DFT results

orthorhombic Fr2Ni3S4 (Fmmm) by HISS → computed smallest direct gap 3.400 eV
RbMgSb (P4/nmm), (100) surface, 7.3 Å film by HSE06 → ionization potential 3.8 eV
cubic In6Al2PtO8 (Fm-3m) by PBEsol (remark: doubtful) → hole mass (harmonic mean over directions) 1.720 m_e
rhombohedral CaHfN2 (R-3m), (10-10) face, slab thickness = 9.4 Å by PET-MAD-S 1.6 (machine-learned potential) → surface energy 3.3 J/m²
zinc silicate-V, Pb at the Zn position (site 3 of 3), 1/8 substitution by r2SCAN+rVV10 → substitution energy 2.9 eV
tetragonal NiAu4Cu2 (I4/mmm), neutral Au-on-Ni antisite defect, periodic cell with 28 atoms by r2SCAN → mean outward shift of the defect site's first shell of neighbours 0.059 Å, largest shift of a host atom 0.081 Å
orthorhombic NbWSe4 (Pmma) by r2SCAN+D3(BJ) → density of states within about 0.4 eV of the Fermi level 0.437 states/eV per atom, shear modulus (Hill average) 32.39 GPa, Young's modulus (Hill average) 80.31 GPa, Poisson's ratio (Hill average) 0.240
monoclinic WRuCu2Al6 (C2), Ni at the Cu position (14-fold site), 1/6 substitution by BEEF-vdW (remark: doubtful: it includes the strain energy of another functional's geometry) → substitution energy -0.8 eV
InGaP2 (Pmc21) by r2SCAN → volume 23 Å³ per atom
Ti3Ni2Au3 (P-62m) by r2SCAN → density of states within about 0.4 eV of the Fermi level 0.790 states/eV per atom
TiMo3, (010)-oriented slab, thickness ≈ 9 Å, indexed as {110} in the underlying cubic cell, Al substituted for the outermost Ti by PBEsol → work function 4.7 eV
orthorhombic CaLaCuTe3 (Cmcm), Hg at the Cu position, 1/6 substitution by r2SCAN → lattice constant a 4.350 Å, lattice constant b 14.38 Å, lattice constant c 11.97 Å, mean distance from the doped site to its 4 nearest neighbours 2.858 Å, change in volume per atom 1.022 %
orthorhombic Cu2CdSiS2Se2 (Fmm2), (110) face, slab thickness = 5.5 Å by r2SCAN → mean distance to the nearest neighbour 2.243 Å, distance between the film's outermost nuclei 6.574 Å, shortest distance between two atoms 2.064 Å
stannite Ag2ZnSnTe4, Sb at the Sn position, 1/4 substitution by PBEsol+D3(BJ) → computed gap between filled and empty levels 0.000 eV
WMoCuAl5 (P4/mmm), Hf substituting for W, 1 in 4 by PBEsol → density of states within about 0.4 eV of the Fermi level 0.290 states/eV per atom
cubic YbPt3 (Pm-3m) by LDA → volume 16 Å³ per atom [observed: volume = 16.39 Å³/atom (diffraction)]